Computed values

Task: estimate the HSE06 result for a (100) slab of orthorhombic V3Ru5 [Pbam, No. 55] (13.0 Å film).
Answer: electron work function 4.11 eV

Task: estimate the r²SCAN+rVV10 result for a (001) slab of monoclinic Pt8PdCu2 [C2/m, No. 12] (11.8 Å film).
Answer: electron work function 5.26 eV

Task: estimate the HSE03+SOC result for a (001) slab of monoclinic Au3Cu2 [C2/m, No. 12] (13.4 Å film).
Answer: electron work function 4.80 eV

Q: What does LDA give for a (001) surface slab of CaPd2Sn (about 11 Å thick (on the ordered crystal's own axes), with Sr for the outermost Ca)?
A: The electron work function is 2.67 eV.

Task: estimate the OFR2 result for a (11-20) slab of rhombohedral Ni2CuAl5 [R3m, No. 160] (5.6 Å film).
Answer: electron work function 4.29 eV

Task: estimate the LDA result for a (10-10) slab of rhombohedral MgNi4Ga3 [R-3m, No. 166] (5.9 Å film).
Answer: electron work function 4.34 eV

Q: What does LDA give for the (10-10) surface of Bi2AsTe [R-3m] (6.5 Å film)?
A: The electron work function is 4.43 eV.

Task: estimate the HSE06 result for a (100) slab of tetragonal Ta3Ni4 [I4/mmm, No. 139] (6.3 Å film).
Answer: electron work function 4.04 eV

Task: estimate the HSE06 result for a (010) slab of monoclinic Ca2Fe2Ge2N [C2/m, No. 12] (5.9 Å film).
Answer: electron work function 3.87 eV

Task: estimate the LDA result for a (110) slab of orthorhombic CaPd2Sb [Pnma, No. 62] (7.8 Å film).
Answer: electron work function 4.21 eV

Q: What does r2SCAN give for a (010) film of BaRh2In5 (about 8 Å thick (on the ordered crystal's own axes))?
A: The electron work function is 3.63 eV.

Q: What does PBEsol give for a (001) slab of monoclinic TiTa2W4 [C2/m, No. 12] (14.2 Å film)?
A: The electron work function is 4.15 eV.

Q: What does HSE06 give for a (110) slab of cubic CuInSn [F-43m, No. 216] (17.8 Å film)?
A: The electron work function is 4.29 eV.

Task: estimate the r2SCAN result for a (001) slab of tetragonal Hf2Sb [I4/mmm, No. 139] (14.2 Å film).
Answer: electron work function 4.14 eV

Task: estimate the PBEsol+D3(BJ) result for a (100) slab of tetragonal U2W [I4/mmm, No. 139] (8.5 Å film).
Answer: electron work function 3.33 eV

Task: estimate the r2SCAN result for a (110) slab of tetragonal Sc4ZrAg5 [P4/mmm, No. 123] (9.5 Å film).
Answer: electron work function 3.66 eV

Q: What does r2SCAN give for a (010) slab of orthorhombic Y2IrNi [Amm2, No. 38] (11.6 Å film)?
A: The electron work function is 3.41 eV.

Task: estimate the r2SCAN result for a (110) slab of tetragonal RhAu4 [I4/m, No. 87] (13.5 Å film).
Answer: electron work function 5.17 eV

Q: What does vdW-DF-cx give for a (110) slab of cubic FeRh2In [Fm-3m, No. 225] (6.5 Å film)?
A: The electron work function is 4.54 eV.

Q: What does TM give for a (010) slab of orthorhombic Hf3Mo2Pd [Cmmm, No. 65] (6.9 Å film)?
A: The electron work function is 4.58 eV.

Q: What does PBEsol give for a (110) surface slab of ScHfZn2 (about 9 Å thick, with Y for the outermost Hf)?
A: The electron work function is 3.46 eV.

Q: What does HISS give for a (100) slab of tetragonal LaPdMnGe2 [I-4m2, No. 119] (8.5 Å film) (remark: doubtful)?
A: The electron work function is 4.01 eV.

Q: What does PBEsol give for a (100) surface slab of TiNi2Al5 (about 8 Å thick (on the ordered crystal's own axes), with Si for the outermost Al)?
A: The electron work function is 4.80 eV.

Q: What does r2SCAN give for a (100) slab of monoclinic VTaC2 [C2/m, No. 12] (6.5 Å film)?
A: The electron work function is 3.71 eV.

Task: estimate the HSE06 result for a (001) slab of monoclinic VB3 [C2/m, No. 12] (16.5 Å film).
Answer: electron work function 4.41 eV

Task: estimate the PBEsol result for a (0001) slab of hexagonal RhAl3 [P63/mmc, No. 194] (7.7 Å film).
Answer: electron work function 3.75 eV

Task: estimate the PBEsol result for a (110) surface slab of MoRu3Si2 (about 8 Å thick (on the ordered crystal's own axes)).
Answer: electron work function 4.85 eV

Task: estimate the WC result for the (11-20) surface of Ba2Pt6AlP [R-3m] (13.1 Å film).
Answer: electron work function 4.13 eV

Q: What does PBEsol give for the (001) surface of TaNb2Si6 [C222] (19.7 Å film)?
A: The electron work function is 4.15 eV.

Q: What does LDA give for a (110) film of WIr2Ga (about 10 Å thick)?
A: The electron work function is 5.05 eV.

Task: estimate the PBEsol result for the (11-20) surface of ZrTi3C2S2 [P3m1] (6.5 Å film).
Answer: electron work function 3.72 eV

Measurements on PtSn4 (orthorhombic PtSn4, Ccce) find a work function of 4.7 eV (film, (010) face, photoemission secondary electron cut-off).
Q: What does r2SCAN give for a (100) slab of tetragonal PtSn4 [P4/nbm, No. 125] (9.7 Å film)?
A: The electron work function is 4.31 eV.